Experiment gives LaScO3 (Pnma) a volume of 13.31 Å³/atom (diffraction). At the SevenNet-0 (machine-learned potential) level, LaScO3 (lanthanum scandium oxide) (P3m1) shows an average volume per atom of 14.3 A^3/atom.